First-principles data

[r2SCAN meta-GGA] MgZn2-type ScOs2, Zr_Sc, dopant: Zr, 8.33%: density of states within about 0.4 eV of the Fermi level = 0.855 states/eV per atom
[rVV10] Hf3Ge2 (P4/mbm): density of states within about 0.2 eV of the Fermi level = 0.671 states/eV per atom
[DFT (PBE)] NaTiAsCl (R3m): density of states within about 0.2 eV of the Fermi level = 0.676 states/eV per atom, mean Fermi velocity = 2.644 10⁵ m/s
[DFT-LDA] Pb2SSe (P4/nmm), Sb_S, 1 out of 8 (remark: doubtful): net spin moment of the cell = 0.255 μB, largest spin moment on one atom = 0.043 μB
[r2SCAN meta-GGA] Na2MoO4 (Fd-3m), neutral Na vacancy, 28-atom cell, from the pure elements: defect formation energy = 5.57 eV
[PBE+D3(BJ)] WMoS4 (P-6m2), In substituting for Mo, 1 in 4: lattice constant a = 3.222 Å, lattice constant c = 11.96 Å, mean distance from the doped site to its 6 nearest neighbours = 2.541 Å, change in volume per atom = 3.382 %
[DFT (PBE)] (100)-oriented Nb2As3P surface (C2/m), film thickness 4.6 Å: mean distance to the nearest neighbour = 2.603 Å, distance between the film's outermost nuclei = 2.871 Å, shortest distance between two atoms = 2.430 Å
[PET-MAD-S 1.6+D3(BJ) (machine-learned potential)] Sn4S7Se (Pm), sheet, layer number N = 1: cleavage energy = 0.29 J/m²
[r2SCAN meta-GGA] Ti3AlC (R-3m), B_C, 1 out of 7: substitution energy = 1.16 eV
[PET-MAD-S 1.6 (machine-learned potential)] (0001)-oriented hexagonal close-packed Ag surface, film thickness 7.1 Å: surface energy = 0.91 J/m² [measured: Ag (Fm-3m): mean surface energy = 1.14 J/m² (crystal-vapour)]
[DFT (PBEsol)] Sn2SiGe3N8 (Pm): bulk modulus = 122 GPa
[DFT (PBE)] In2GaAsSb2 (P3m1): lattice constant a = 4.491 Å, lattice constant c = 11.00 Å
[SevenNet-0 (machine-learned potential)] MgTaNbO6 (P-42_1m), Nb_Ta^{×}, 36-atom supercell, elemental reference states: defect formation energy = 1.22 eV
[rev-vdW-DF2] (10-10)-oriented WN surface (P6_3mc), film thickness 7.6 Å (remark: doubtful: it includes the strain energy of another functional's geometry): surface energy = 1.71 J/m²
[r2SCAN+D3(BJ)] TaWS4 (P-6m2), Vac_W^{×}, 24-atom supercell: density of states within about 0.4 eV of the Fermi level = 0.595 states/eV per atom
[DFT (PBEsol)] ZrRuP (P31m), neutral Ru-on-P antisite (next to 6 Ru and 3 Zr), 27-atom cell: density of states within about 0.4 eV of the Fermi level = 0.505 states/eV per atom
[DFT-LDA] (100)-oriented HfCoNiSi2 surface (I-4m2), film thickness 5.6 Å: net moment = 0.00 μB per atom
[DFT (PBEsol)] MgCdZn2Sn2O8 (C2/m) (remark: doubtful): hole mass (harmonic mean over directions) = 1.470 m_e
[PBE+D3(BJ)+SOC] SiSn (Pmma) (remark: doubtful: it includes the strain energy of another functional's geometry): energy of formation = 0.17 eV per atom
[DFT-LDA] VSnS4 (C2/m), sheet, layer number N = 1: net moment = 0.11 μB per atom
[revPBE] (0001)-oriented hcp Lu surface, film thickness 5.5 Å: work function = 2.92 eV [measured: Lu (hcp, P63/mmc): work function = 3.3 eV]
[AM05] InAl3 (P6_3/mmc) (remark: doubtful: it includes the strain energy of another functional's geometry): energy of formation = 0.17 eV per atom
[HSE06@PBE] Sn4SeS3 (Pm): calculated band gap = 0.99 eV [measured: SnS0.75Se0.25 (alloy, orthorhombic, Pnma): smallest direct gap = 1.2 eV (film, UV-Vis transmission)]
[r2SCAN+SOC] (100)-oriented VWN2 surface (Imm2), film thickness 8.4 Å: calculated band gap = 0.00 eV